Simulation summary

Calculations on Mg₃ZnSe₂Te₂ (No. 38) with r2SCAN+rVV10 yield a computed minimum direct band gap of 1.917 eV.
Calculations on AlSi₃C₃N (No. 6) (constrained to the GaSi₃C₃N lattice) with mBJ yield a computed minimum direct band gap of 4.274 eV.
Calculations on RbAlSi (No. 194) with DFT-HSE06 yield a computed minimum direct band gap of 1.068 eV.
With PBE0, we obtain for Ga₂Al₂P₃N (No. 156) a computed minimum direct band gap of 0.855 eV.
Calculations on Zn₃CdSSe₂Te (No. 1) (under uniaxial strain of +0.8% in the [001] direction) with OFR2 yield a computed minimum direct band gap of 1.121 eV.
Calculations on Sr₂Hf₃S₈ (No. 12) (at 6 gigapascals) with DFT-HSE06 yield a computed minimum direct band gap of 2.523 eV.
With DFT-PBEsol, we obtain for ScTaO₄ (No. 119) (under uniaxial strain of -1.5% in the [001] direction) a computed minimum direct band gap of 2.965 eV.
With DFT-PBEsol, we obtain for InGaPAs (No. 25) (under uniaxial strain of -3.6% in the [001] direction) a computed minimum direct band gap of 0.367 eV.
With DFT-HSE06, we obtain for beta-BaHfP₂O₈ a computed minimum direct band gap of 6.413 eV.
Calculations on LiIn2NbO6 (R3) with DFT-HSE06 yield a computed minimum direct band gap of 4.539 eV.
Calculations on Cd₄MgSeTe₄ (No. 160) with DFT-HSE06 yield a computed minimum direct band gap of 1.393 eV.
With DD-RSH-CAM+SOC, we obtain for Cd₂PCl₂ (No. 12) a computed minimum direct band gap of 3.758 eV.
Calculations on MgZn3Se2Te2 (Amm2) with DFT-HSE06 yield a computed minimum direct band gap of 2.031 eV and a hole eff. mass (directional harmonic avg.) of 0.312 m_0.
Calculations on LiNbO3-type ZnGeO3 (R3c) (+2% uniaxial strain along [11-20]) with MVS yield a computed minimum direct band gap of 2.791 eV.
Calculations on Mg₂GeO₄ (No. 227) (at 3 gigapascals) with GLLB-SC yield a computed minimum direct band gap of 6.219 eV. Measurements on Mg2GeO4 (spinel, Fd-3m) find an optical gap of 5.1 eV (film, spectroscopic ellipsometry).
Calculations on CsO (Cmce) (+0.75% uniaxial strain along [010]) with DFT-HSE06 yield a computed minimum direct band gap of 3.271 eV.
Calculations on rutile PbO₂ (+1.5% uniaxial deformation along [100], cell otherwise fixed) with DFT-HSE06 yield a computed minimum direct band gap of 0.467 eV, an E(ε) − E(0) of 1.513 meV atom⁻¹ and a σ_uniaxial (tensile > 0) of 2.310 GPa.
With r2SCAN+D4, we obtain for ordered InSe₀.₅S₀.₅ (No. 8) (under uniaxial strain of +2% in the [010] direction) a computed minimum direct band gap of 1.659 eV.
With HISS+SOC, we obtain for Sc₂BaSnO₆ (No. 146) (constrained to the Sc₂PbSnO₆ lattice) a computed minimum direct band gap of 5.604 eV.
Calculations on Sn₂Ge₃SiN₈ (No. 160) (under uniaxial strain of +0.75% in the [0001] direction) with DFT-HSE06 yield a computed minimum direct band gap of 2.719 eV.
Calculations on CsRb₂KH₄ (No. 123) with DFT-HSE06 yield a computed minimum direct band gap of 3.164 eV.
With AK13, we obtain for CdZnSSe (No. 186) a computed minimum direct band gap of 2.675 eV. When Cd0.5Zn0.5S0.5Se0.5 (wurtzite, P63mc) is measured, the band gap is 2.45 eV (film, 300 K, optical transmission).
Calculations on orthorhombic Sb₂Se₃ (No. 62) (-3% biaxial strain parallel to (010), zero out-of-plane strain) with HSE06+D3 yield a computed minimum direct band gap of 1.354 eV and a direction-averaged in-plane stress σip (positive for tension) of -1.736 GPa. In the lab, unstrained Sb2Se3 (Pnma) shows a smallest direct gap of 1.22 eV.
With DFT-PBEsol, we obtain for InAl2N3 (P3m1) (+2.25% biaxial strain in the (10-10) plane, other dimensions held) a computed minimum direct band gap of 0.800 eV.
With DFT-r2SCAN, we obtain for ZnAl2S4 (P-42m) a computed minimum direct band gap of 3.519 eV.
Calculations on Cs₂AgBiCl₆ double perovskite (-2.4% biaxial strain parallel to (001), zero out-of-plane strain) with DFT-HSE06 yield a computed minimum direct band gap of 3.760 eV.
With HSE06+D3(BJ), we obtain for Ca2CdIBr5 (Cm) (-1.2% uniaxial strain along [010]) a computed minimum direct band gap of 3.931 eV, an E(ε) − E(0) of 0.532 meV atom⁻¹ and a σ_uniaxial (tensile > 0) of -0.466 GPa.
Calculations on Al₃As₂Sb (No. 157) (constrained to the Ga₃As₂Sb lattice) with r2SCAN0 yield a computed minimum direct band gap of 2.573 eV.
With r2SCAN+rVV10, we obtain for ordered W₀.₅Mo₀.₅S₂ (No. 187) (under biaxial strain of +4.5% in the (0001) plane) a computed minimum direct band gap of 1.127 eV. Measurements on unstrained W0.5Mo0.5S2 (alloy, P63/mmc) find a smallest direct gap of 1.86 eV (300 K, A exciton transition energy, exciton binding not added).
With DFT-r2SCAN, we obtain for Mg3Cd2ZnTe6 (P-4m2) a computed minimum direct band gap of 2.004 eV.
Calculations on SnSi₂ (No. 119) (under biaxial strain of -2% in the (001) plane) with B3LYP yield a computed minimum direct band gap of 1.569 eV.
With DFT-HSE06, we obtain for LaBiO₂Br₂ (No. 99) a computed minimum direct band gap of 3.666 eV and a hole eff. mass (directional harmonic avg.) of 1.304 m_0.